DFT results

Mn4Rh3Te4 (space group P-43m) by r²SCAN+rVV10 => magnetization M 1.55 μB/atom
K2NiO2 (space group Immm) by r²SCAN+rVV10 => average volume per atom 14.3 Å3/atom [expt.: K2NiO2 (I4/mmm): volume = 20.06 Å³/atom (diffraction)]
stannite copper iron tin sulfide by r²SCAN+rVV10 => ρ 4.59 g/cm^3, decomposition energy ΔE_d (compound minus competing phases) 24 meV/atom, E_coh 4.09 eV/atom [expt.: density = 4.4 g/cm³ (stannite)]
DyZnGa2Ge3 (space group P1, No. 1) by r2SCAN meta-GGA (remark: 4f moments left out) => magnetization M 0.00 μB/atom
GeSi2O6 (space group P32) by r2SCAN meta-GGA => ΔH_f -2.58 eV/atom
Li3CaAsTe (space group Pmc21, No. 26) by r2SCAN meta-GGA => average volume per atom 21.2 Å3/atom
LiOsWO6 (space group P321), compare: mixture by RPBE => V_0 (RPBE) 10.75 Å3/atom, RPBE enthalpy of formation ΔH_f at 0 K -1.506 eV/atom, largest atomic magnetic moment calculated with the RPBE functional 0.83 μ_B
CuTiBr6 (space group P-421m) by r²SCAN+rVV10 => ρ 4.01 g/cm^3, decomposition energy ΔE_d (compound minus competing phases) 49 meV/atom, E_coh 3.19 eV/atom, DOS at E_F 0.36 per eV per atom
La2Fe17 (space group R-3m) by r2SCAN meta-GGA => max. atomic moment 2.94 μ_B, saturation magnetization 1.87 T, modulus of the electron spin polarization P(E_F) 54 %, lowest energy among non-FM spin configurations, referenced to FM 147 meV per magnetic atom
layered lithium cobaltate (space group R-3m, No. 166) by HSE06 hybrid DFT => computed energy gap 4.24 eV
Mn6BeB2 (space group I4/mcm, No. 140) by r2SCAN meta-GGA => magnetization M 0.00 μB/atom
CsYMnTe3 (space group Cmcm, No. 63) by r²SCAN+rVV10 => max. atomic moment 4.26 μ_B, saturation magnetization 0.00 T, lowest energy among non-FM spin configurations, referenced to FM -59 meV per magnetic atom
Cu3InSnSe5 (space group P1) by r²SCAN+rVV10 => computed energy gap 0.00 eV
LiMnVO5 (space group R32, No. 155) by r²SCAN+U => ρ 3.23 g/cm^3
NaBaCd4 (space group P63mc, No. 186) by r2SCAN meta-GGA => average volume per atom 27.4 Å3/atom
YRuO3 (space group Pnma, No. 62) by r²SCAN+rVV10 => computed energy gap 0.29 eV [expt.: band gap = 0.07 eV (temperature dependence of resistivity)]
InCr3Se2S4 (space group Imm2) by r2SCAN meta-GGA => average volume per atom 20.4 Å3/atom
LuHgSn (space group P-62m, No. 189) by r2SCAN meta-GGA => average volume per atom 24.6 Å3/atom
ilmenite-type cobalt metatitanate by r²SCAN+rVV10 => computed energy gap 1.29 eV [expt.: band gap = 2.28 eV]
pyrochlore lutetium pyrogermanate (space group Fd-3m, No. 227) by DFT (PBEsol) => ΔH_f -2.68 eV/atom
Mn2GeRuO6 (space group R-3, No. 148) by r²SCAN+U => ρ 5.87 g/cm^3, decomposition energy ΔE_d (compound minus competing phases) 33 meV/atom
Bi2NiFeO6 (space group P4mm) by r²SCAN+U => ΔH_f -1.27 eV/atom
CsFeTaTe4 (space group I-4, No. 82) by r2SCAN meta-GGA => max. atomic moment 3.30 μ_B, saturation magnetization 0.00 T, lowest energy among non-FM spin configurations, referenced to FM -13 meV per magnetic atom
CrOF (space group Pnma, No. 62) by r²SCAN+U => magnetization M 0.00 μB/atom